First-principles data

* Ga4AlP4As [R3m], (11-20) surface, 3.9 Å film: WC electron affinity 3.68 eV
* HfSSe [P3m1], 2D sheet, 2 monolayers: PBE+D3(BJ) calculated band gap 0.64 eV
* (010)-oriented Rb<sub>2</sub>NiTe<sub>2</sub> surface [Immm], 16.3 Å slab: PBE work function 3.55 eV
* BAs [P-6m2], 2D sheet, 1-layer: HSE06@PBE electron affinity 3.92 eV
* CdZn<sub>3</sub>O<sub>4</sub> [P3m1], substitutional copper impurity at the zinc site (Cu<sub>Zn</sub>) (site 2 of 3), substituted fraction x = 1/12: PBEsol lattice constant a 3.290 Å, lattice constant c 10.86 Å, mean distance from the doped site to its 4 nearest neighbours 1.982 Å, change in volume per atom -0.262 %
* LaZnSbO [P4/nmm], substitutional fluorine impurity at the oxygen site (F<sub>O</sub>), substituted fraction x = 1/8: PBE calculated gap between filled and empty levels 0.000 eV
* zincblende CdTe, substitutional manganese impurity at the cadmium site (Mn<sub>Cd</sub>), substituted fraction x = 1/16: PET-OMat-S (machine-learned potential) substitution energy 0.64 eV
* VWSi2C4 [P3m1], neutral C vacancy (next to 3 Si and 1 V), 32-atom cell: WC density of states within about 0.4 eV of the Fermi level 0.471 states/eV per atom
* (001)-oriented scheelite-type YAsO<sub>4</sub> surface [I4<sub>1</sub>/a], 8.4 Å slab: PBEsol ionization energy 7.41 eV
* BN [F-43m], (110) surface, 19.1 Å film: r2SCAN (remark: doubtful: it includes the strain energy of another functional's geometry) surface energy 2.97 J/m2
* TiNbRu<sub>2</sub> [P4/mmm]: PW91 density of states within about 0.2 eV of the Fermi level 0.756 states/eV per atom, mean Fermi velocity 3.514 10⁵ m/s
* (001)-oriented orthorhombic LaTiO<sub>3</sub> surface, 5.5 Å slab: PBE work function 2.21 eV
* MgZn2O3 [P3m1]: PBEsol lattice constant a 3.253 Å, lattice constant c 15.48 Å
* GaAl5N6 [R3], C substituting for N (site 4 of 4), 16.7% C: r2SCAN net spin moment of the cell 1 μB, largest spin moment on one atom 0.330 μB
* (010)-oriented Cu<sub>2</sub>SnS<sub>3</sub> surface [Cc], 11.4 Å slab: PBEsol ionization energy 4.95 eV; vs observed: Cu2SnS3 (Cc): ionisation energy 5.18 eV (powder, photoemission yield spectroscopy)
* AlIn<sub>3</sub> [I4/mmm]: r2SCAN density of states within about 0.4 eV of the Fermi level 0.403 states/eV per atom
* TiTaAlC [P-3m1], neutral carbon vacancy (V<sub>C</sub>) (next to 6 Ta), supercell size: 32 atoms: PBE density of states within about 0.4 eV of the Fermi level 0.411 states/eV per atom
* LaYNb<sub>2</sub>O<sub>8</sub> [C2], substitutional tantalum impurity at the niobium site (Ta<sub>Nb</sub>) (site 2 of 2), substituted fraction x = 1/4: PBEsol (remark: doubtful) substitution energy -0.51 eV
* (10-10)-oriented InSn surface [P6<sub>3</sub>/mmc], 12.0 Å slab: PBE surface energy 0.27 J/m2
* (001)-oriented Co<sub>5</sub>Pt surface [P2/m], 12.2 Å slab: PBEsol work function 5.20 eV
* LaRu<sub>3</sub>Si<sub>2</sub> [P6/mmm], substitutional gallium impurity at the silicon site (Ga<sub>Si</sub>), Ga doping level: 25%: PBE lattice constant a 5.687 Å, lattice constant c 3.660 Å, mean distance from the doped site to its 6 nearest neighbours 2.530 Å, change in volume per atom 1.184 %
* rocksalt PbTe [Fm-3m], neutral tellurium self-interstitial (Te<sub>i</sub>), Pb-rich environment, 32 atoms per supercell: PBEsol formation energy 3.17 eV
* YCu [Pm-3m]: r2SCAN volume 20.8 Å³/atom
* (001)-oriented rocksalt VC surface [Fm-3m], 14.6 Å slab: PBE work function 4.27 eV; vs observed: VC (Fm-3m): work function 3.85 eV (298 K)